compound, symmetry, functional, result, experiment
Sc2ReB6, Pbam, r²SCAN, "plasma frequency 2.43 eV; RMS Fermi velocity 3.09 ×10⁵ m/s; product of resistivity and mean free path 30.0 ×10⁻¹⁶ Ω m²; ħω_p,min 1.53 eV; maximum plasma energy ħω_p 3.48 eV; figure of merit ρλ along the optimal transport axis 15.4 ×10⁻¹⁶ Ω m²", -
LaY2ZrN4, "P2/m, #10", r²SCAN, "plasma frequency 4.58 eV; RMS Fermi velocity 8.53 ×10⁵ m/s; product of resistivity and mean free path 20.1 ×10⁻¹⁶ Ω m²; ħω_p,min 4.37 eV; maximum plasma energy ħω_p 4.71 eV; figure of merit ρλ along the optimal transport axis 19.3 ×10⁻¹⁶ Ω m²", -
La2Pd6Ge, R-3m, r²SCAN, "plasma frequency 3.78 eV; RMS Fermi velocity 5.24 ×10⁵ m/s; product of resistivity and mean free path 19.4 ×10⁻¹⁶ Ω m²; ħω_p,min 3.20 eV; maximum plasma energy ħω_p 4.74 eV; figure of merit ρλ along the optimal transport axis 13.2 ×10⁻¹⁶ Ω m²", -
Y2Zn2Ga, "Cmmm, #65", r²SCAN, "plasma frequency 4.47 eV; RMS Fermi velocity 4.72 ×10⁵ m/s; product of resistivity and mean free path 12.4 ×10⁻¹⁶ Ω m²; ħω_p,min 3.46 eV; maximum plasma energy ħω_p 4.99 eV; figure of merit ρλ along the optimal transport axis 9.72 ×10⁻¹⁶ Ω m²", -
Cu2IrO5, "C2/c, #15", r²SCAN, "plasma frequency 1.09 eV; RMS Fermi velocity 1.11 ×10⁵ m/s; product of resistivity and mean free path 48.6 ×10⁻¹⁶ Ω m²; ħω_p,min 0.86 eV; maximum plasma energy ħω_p 1.32 eV; figure of merit ρλ along the optimal transport axis 33.2 ×10⁻¹⁶ Ω m²", -
V2MoMnB4, "Pmm2, #25", r²SCAN, "plasma frequency 2.66 eV; RMS Fermi velocity 2.79 ×10⁵ m/s; product of resistivity and mean free path 20.9 ×10⁻¹⁶ Ω m²; ħω_p,min 1.83 eV; maximum plasma energy ħω_p 3.26 eV; figure of merit ρλ along the optimal transport axis 13.8 ×10⁻¹⁶ Ω m²", -
CaPd4Ag8, "I4/mmm, #139", r²SCAN, "plasma frequency 5.42 eV; RMS Fermi velocity 8.62 ×10⁵ m/s; product of resistivity and mean free path 15.0 ×10⁻¹⁶ Ω m²; ħω_p,min 5.30 eV; maximum plasma energy ħω_p 5.48 eV; figure of merit ρλ along the optimal transport axis 14.9 ×10⁻¹⁶ Ω m²", -
Zr6Os7Ga16, "Fm-3m, #225", r²SCAN, plasma frequency 2.60 eV; RMS Fermi velocity 3.25 ×10⁵ m/s; product of resistivity and mean free path 28.6 ×10⁻¹⁶ Ω m², -
ScCo5, "F-43m, #216", r²SCAN, plasma frequency 4.12 eV; RMS Fermi velocity 2.92 ×10⁵ m/s; product of resistivity and mean free path 11.8 ×10⁻¹⁶ Ω m²; spin polarization of the current 48 %, -
Au6AlBi, "P4/mmm, #123", r²SCAN, "plasma frequency 5.18 eV; RMS Fermi velocity 7.97 ×10⁵ m/s; product of resistivity and mean free path 15.9 ×10⁻¹⁶ Ω m²; ħω_p,min 5.01 eV; maximum plasma energy ħω_p 5.27 eV; figure of merit ρλ along the optimal transport axis 15.2 ×10⁻¹⁶ Ω m²", -
YIr4Ga6, P-6m2, r²SCAN, "plasma frequency 4.26 eV; RMS Fermi velocity 5.18 ×10⁵ m/s; product of resistivity and mean free path 15.5 ×10⁻¹⁶ Ω m²; ħω_p,min 3.07 eV; maximum plasma energy ħω_p 5.96 eV; figure of merit ρλ along the optimal transport axis 8.62 ×10⁻¹⁶ Ω m²", -
Ir, P42/mnm, r²SCAN, "plasma frequency 6.42 eV; RMS Fermi velocity 4.24 ×10⁵ m/s; product of resistivity and mean free path 5.97 ×10⁻¹⁶ Ω m²; ħω_p,min 5.92 eV; maximum plasma energy ħω_p 7.33 eV; figure of merit ρλ along the optimal transport axis 4.77 ×10⁻¹⁶ Ω m²", "Ir (Fm-3m): product of resistivity and mean free path = 3.8 10⁻¹⁶ Ω m² (film, 295 K, by Fuchs' model, Fuchs-Sondheimer fit of resistivity against thickness)"
Cr2IrC, "P6_3/mmc, #194", r²SCAN, "plasma frequency 3.71 eV; RMS Fermi velocity 3.06 ×10⁵ m/s; product of resistivity and mean free path 12.1 ×10⁻¹⁶ Ω m²; ħω_p,min 2.59 eV; maximum plasma energy ħω_p 4.16 eV; figure of merit ρλ along the optimal transport axis 10.2 ×10⁻¹⁶ Ω m²", -
SrMgZn17, "R3m, #160", r²SCAN, "plasma frequency 4.89 eV; RMS Fermi velocity 7.06 ×10⁵ m/s; product of resistivity and mean free path 15.5 ×10⁻¹⁶ Ω m²; ħω_p,min 4.73 eV; maximum plasma energy ħω_p 4.96 eV; figure of merit ρλ along the optimal transport axis 15.3 ×10⁻¹⁶ Ω m²", -
Hf2CuGe, "P2_1/m, #11", r²SCAN, "plasma frequency 3.79 eV; RMS Fermi velocity 3.67 ×10⁵ m/s; product of resistivity and mean free path 13.1 ×10⁻¹⁶ Ω m²; ħω_p,min 2.93 eV; maximum plasma energy ħω_p 4.69 eV; figure of merit ρλ along the optimal transport axis 8.69 ×10⁻¹⁶ Ω m²", -
Zr2TiZn2, "Cmmm, #65", r²SCAN, "plasma frequency 2.60 eV; RMS Fermi velocity 2.31 ×10⁵ m/s; product of resistivity and mean free path 17.8 ×10⁻¹⁶ Ω m²; ħω_p,min 2.38 eV; maximum plasma energy ħω_p 2.95 eV; figure of merit ρλ along the optimal transport axis 14.3 ×10⁻¹⁶ Ω m²", -